DFT results

| Crystal | Space group | System | Method | Remark | Result | expt. |
|---|---|---|---|---|---|---|
| Sr2AsI | - | (11-20) film, about 9 Å thick (on the ordered crystal's own axes), with N for the outermost As | BEEF-vdW | - | electron affinity 2.33 eV | - |
| Co3Ni3Cu | R3m | - | DFT (PBEsol) | - | unit-cell parameter a 2.455 Å; lattice parameter c 42.32 Å | - |
| Nb3V4Sn2 (11-20) surface | P-3m1, trigonal | 4.5 Å film | hybrid DFT (HSE06) | doubtful: it includes the strain energy of another functional's geometry | E_surf 1.92 J/m^2 | - |
| CuRu2PtZn | C2/c, monoclinic | - | PET-OMAD-S (machine-learned potential) | - | heat of formation 0.07 eV atom⁻¹ | - |
| CrCu8 | I4/mmm, tetragonal | - | MACE-MPA-0 (machine-learned potential) | - | cell volume per atom 12.4 Å3/atom | - |
| NaAgMnTe2 | P3m1 | - | r2SCANh | - | total magnetic moment per cell 30 μB; maximum site-projected spin moment 4.628 μB | - |
| ScNi8P2 (001) surface | C2/m, monoclinic | 20.2 Å film | hybrid DFT (HSE06) | - | computed bandgap energy 0.00 eV | - |
| Zr3Co2In3 | P31m, trigonal | neutral point defect Zr_Co, 24-atom cell | hybrid DFT (HSE06) | - | D(E) averaged from about 0.4 eV below to about 0.4 eV above E_F 0.496 states/eV per atom | - |
| CaNiGa4 | Pmma | (001) surface, 13.6 Å film | DFT (r2SCAN) | - | D(E) averaged from about 0.2 eV below to about 0.2 eV above E_F 0.281 states/eV per atom | - |
| RhCr3S6 | R-3, rhombohedral | point defect Zn_Cr (site 2 of 2), 1 in 9 | DFT (PBEsol) | - | D(E) averaged from about 0.4 eV below to about 0.4 eV above E_F 0.470 states/eV per atom; spin polarization P close to the Fermi level 20.77 %; total magnetic moment per cell 5.89 μB; maximum site-projected spin moment 2.423 μB | - |
| Mg5Rh6Cu | C2/m, monoclinic | point defect Pd_Rh (next to 2 Cu, 6 Mg and 6 Rh), 1 in 12 | hybrid DFT (HSE06) | doubtful: it includes the strain energy of another functional's geometry | substitution energy E_sub -0.79 eV | - |
| CaAgO2 | C2/m | - | DFT-LDA | doubtful: it includes the strain energy of another functional's geometry | heat of formation -1.84 eV atom⁻¹ | - |
| IrSi (010) surface | P21/c, monoclinic | 6.8 Å film | DFT (r2SCAN) | - | electron work function 4.83 eV | IrSi (Pnma): work function = 5.08 eV (photoemission in UHV) |
| Nb4AlSiC2 | P-6m2, hexagonal | point defect In_Si, 1 in 4 | DFT-LDA | doubtful: it includes the strain energy of another functional's geometry | substitution energy E_sub 1.19 eV | - |
| Ru3Ir2Cu2Al3 | P-1, triclinic | neutral point defect V_Ru (14-fold site), 30-atom cell, from the pure elements | PET-OMat-S (machine-learned potential) | - | formation energy 1.01 eV | - |
| Li3BrI2 | Imm2 | (100) surface, 10.9 Å film | DFT (PBEsol) | - | computed bandgap energy 4.45 eV | - |